{"formula": "Ti6Ga2C", "sg": "P-62m", "case": "neutral C-on-Ga antisite, 27-atom cell, from the pure elements", "xc": "r²SCAN", "energy of formation [eV]": 1.39}
{"formula": "Y₄SiSb₂", "sg": "No. 122", "case": "As substitutional on Sb, on 1 of 8 sublattice sites", "xc": "GGA-PBEsol", "energy of substitution [eV]": -0.48}
{"formula": "MgYbGe", "sg": "No. 62", "case": "(100)-oriented surface, 10.8 Å slab", "xc": "r²SCAN", "remark": "4f levels left out", "electron affinity (EA) [eV]": 1.99}
{"formula": "K₂MgH₄Cr₂O₁₀", "sg": "No. 2", "case": "S substitutional on O (site 2 of 5), on 1 of 20 sublattice sites", "xc": "RS-DDH", "computed width of the largest electronic gap close to EF [eV]": 4.842, "computed HOMO-LUMO gap [eV]": 4.842}
{"formula": "RuMoGe", "sg": "No. 187", "case": "(112̄0)-oriented surface, 8.4 Å slab", "xc": "PBEsol+DMFT", "maximum long-time d-shell magnetic moment in the paramagnetic phase [Bohr magnetons]": 0.196, "highest instantaneous on-site magnetic moment of the d electrons [Bohr magnetons]": 1.827, "mass enhancement m*/m": 1.152}
{"formula": "RaI₄", "sg": "No. 2", "case": "(100)-oriented surface, 17.4 Å slab", "xc": "GGA-PBEsol", "electron affinity (EA) [eV]": 4.04}
{"formula": "GaAlSSe2", "sg": "Cc", "case": "(010) surface, 17.2 Å film", "xc": "r²SCAN", "valence band maximum below the vacuum level [eV]": 6.19}
{"formula": "Be2CuGaS4", "sg": "I-42m", "case": "Si substituting for Ga, 1 in 4", "xc": "GGA-PBEsol", "computed width of the largest electronic gap close to EF [eV]": 1.617, "computed HOMO-LUMO gap [eV]": 0.000}
{"formula": "half-Heusler NiMnSb", "sg": "F-43m", "case": "(110) surface, 4.1 Å film", "xc": "GGA-PBEsol", "surface formation energy [J m-2]": 1.41}
{"formula": "Ca₆S₅", "sg": "No. 12", "case": "(010)-oriented surface, 11.9 Å slab", "xc": "HSE", "computed minimum direct band gap [eV]": 1.526}
{"formula": "Si₈C₇Ge", "sg": "No. 25", "case": "neutral Si vacancy (site 4 of 6), supercell of 32 atoms", "xc": "r²SCAN", "electronic density of states near the Fermi level (within about 0.4 eV) [states/eV per atom]": 0.137}
{"formula": "Sb2SSe2", "sg": "Cm", "expt.": "Sb2SSe2 (alloy, Pnma): band gap = 1.25 eV (nanostructure, optical absorption)", "xc": "BEEF-vdW", "computed Eg [eV]": 0.62}
{"formula": "VTa₂HfC₃", "sg": "No. 160", "case": "neutral antisite Hf on the vanadium sublattice, supercell of 28 atoms", "xc": "MS1", "electronic density of states near the Fermi level (within about 0.4 eV) [states/eV per atom]": 0.507}
{"formula": "Nb14WFe", "sg": "P4/mmm", "case": "neutral Nb vacancy (site 5 of 5), 32-atom cell", "xc": "r²SCAN", "remark": "doubtful: the result may have an error that comes from the set-up or the analysis", "mean radial displacement of the defect's first coordination shell (positive outward) [angstrom]": -0.043}
{"formula": "Mg4Pd2Sn5", "sg": "P2/m", "case": "neutral Mg interstitial, 33-atom cell", "xc": "MS1", "electronic density of states near the Fermi level (within about 0.4 eV) [states/eV per atom]": 0.382}
{"formula": "Ni₂MgAs", "sg": "No. 63", "xc": "r²SCAN", "volume [A^3/atom]": 13.8}
{"formula": "YCuS2", "sg": "Pnma", "case": "(100) surface, 13.3 Å film", "xc": "GGA-PBEsol", "surface formation energy [J m-2]": 0.57}
{"formula": "CaKSbI₆", "sg": "No. 149", "xc": "EV93", "remark": "doubtful", "reciprocal of the direction-averaged inverse hole effective mass [m0]": 6.285}
{"formula": "NpAsS", "sg": "No. 129", "xc": "MS1", "remark": "doubtful: it includes the strain energy of another functional's geometry", "heat of formation [eV atom⁻¹]": -0.90}
{"formula": "In2HfCl2Br4", "sg": "C2/m", "case": "(001) surface, 11.9 Å film", "xc": "optB88-vdW", "electron affinity (EA) [eV]": 3.86}
{"formula": "Ti₂Sr₃O₆", "sg": "No. 139", "case": "(101)-oriented surface, 11.5 Å slab", "xc": "r2SCAN+SOC", "electronic density of states near the Fermi level (within about 0.2 eV) [states/eV per atom]": 0.392}
{"formula": "CoMgAs", "sg": "No. 62", "xc": "GGA-PBEsol", "volume [A^3/atom]": 14.3}
{"formula": "V4CuTe8", "sg": "F-43m", "case": "(001) surface, 16.1 Å film", "xc": "GGA-PBEsol", "electronic density of states near the Fermi level (within about 0.2 eV) [states/eV per atom]": 0.584, "near-EF spin polarization [%]": 28.15, "maximum site-projected spin moment [Bohr magnetons]": 1.576}
{"formula": "Zn₃Cu₃Au₂", "sg": "No. 47", "xc": "r²SCAN", "lattice parameter a [angstrom]": 3.867, "length of lattice vector b [angstrom]": 3.869, "c [angstrom]": 7.393}